DFT results

Sr₂CaB₂Se₆ [C2/m]
functional: DFT-HSE06
atomic volume: 26 Å3/atom

InAl₄As₄Sb [I4̄m2]
functional: SCAN
atomic volume: 25 Å3/atom

NaP₃O₈ [C2/m]
functional: DFT-r2SCAN
atomic volume: 11 Å3/atom

V₅Cr₃ [P4/mmm]
functional: PET-OMat-S (machine-learned potential)
atomic volume: 13 Å3/atom

Heusler Ni₂CuSn, +3% uniaxial strain parallel to [110]
functional: DFT-r2SCAN
atomic volume: 13 Å3/atom
measured: unstrained Ni2CuSn (Fm-3m): volume 13.05 Å³/atom (diffraction)

Ga₄NP₂Sb [P3m1]
functional: PET-OMat-S (machine-learned potential)
atomic volume: 20 Å3/atom

GaAl3As4 [P-43m]
functional: DFT (LDA)
atomic volume: 22 Å3/atom

AlSeCl [Pmmn]
functional: r2SCAN+D3(BJ)
atomic volume: 21 Å3/atom

Sr₂CuNi₃P₄ [P4̄m2]
functional: DFT-r2SCAN
atomic volume: 16 Å3/atom

C₁₂H₁₁Cl₃CoN₆ [P1̄]
functional: r2SCAN+rVV10
atomic volume: 12 Å3/atom
measured: volume 11.87 Å³/atom (100 K, diffraction)

Ir4Rh5Ni [P4/mmm], -0.5% uniaxial strain along [001]
functional: DFT-r2SCAN
atomic volume: 14 Å3/atom

Ce₂O₂Cl₅ [Cmmm]
functional: DFT-PBEsol
atomic volume: 26 Å3/atom

RbCrS₂O₈ [P3̄]
functional: OFR2
atomic volume: 14 Å3/atom

W₃TaS₆Te₂ [Imm2]
functional: HSE06+D3(BJ)
atomic volume: 19 Å3/atom

N [P2₁], at 4 GPa
functional: r2SCAN+D3(BJ)
atomic volume: 14 Å3/atom

RhNi₂Cu₂Al₅ [P4mm], +0.5% isotropic strain within the (001) plane
functional: SevenNet-l3i5 (machine-learned potential)
atomic volume: 13 Å3/atom

Zr₄CrN₅ [R3̄m], +3.6% uniaxial strain parallel to [0001]
functional: DFT-PBEsol
atomic volume: 11 Å3/atom

BiGa₂AlN₄ [Fmm2]
functional: DFT-r2SCAN
atomic volume: 13 Å3/atom

Ni5AgCu4Bi2 [Cm]
functional: MACE-MPA-0 (machine-learned potential)
atomic volume: 14 Å3/atom

rhombohedral Cr₂Se₃
functional: SevenNet-l3i5 (machine-learned potential)
atomic volume: 21 Å3/atom
measured: volume 19.49 Å³/atom (diffraction)

c-Si
functional: WC
atomic volume: 20 Å3/atom
measured: volume 20.02 Å³/atom (298 K, diffraction)

Gd₂Co₂B₃C [P1], at 6 GPa
functional: DFT-HSE06
atomic volume: 13 Å3/atom

perovskite LaLuO₃
functional: DFT-r2SCAN
atomic volume: 15 Å3/atom

Ti₃Te₄ [C2/m], at 1.5 GPa
functional: DFT-r2SCAN
atomic volume: 24 Å3/atom

Sc₄Pd₃ [R3̄m]
functional: DFT-r2SCAN
atomic volume: 20 Å3/atom

Y₃Co₄As₄ [Immm]
functional: r2SCAN+rVV10
atomic volume: 17 Å3/atom

Al2PbZrO6 [R3], R3 order with 100% unlike pairs
functional: DFT-r2SCAN
atomic volume: 11 Å3/atom

Cs₂MgGe [Cmcm]
functional: MACE-MPA-0 (machine-learned potential)
atomic volume: 45 Å3/atom

Nb₅Mn [P4/mmm], +1% uniaxial strain parallel to [100]
functional: PET-OMat-S (machine-learned potential)
atomic volume: 17 Å3/atom

C₄H₁₀Se [P1], +1.5% isotropic strain within the (010) plane
functional: r2SCAN+D3(BJ)
remark: doubtful
atomic volume: 9 Å3/atom

Cd₄Hg₂SeTe₅ [Cm], at 2 GPa
functional: Stillinger-Weber (force field)
atomic volume: 31 Å3/atom

α-MoO₃, -0.8% isotropic strain within the (100) plane
functional: rev-vdW-DF2
atomic volume: 13 Å3/atom
measured: unstrained MoO3 (Pnma): volume 12.68 Å³/atom (293 K, diffraction)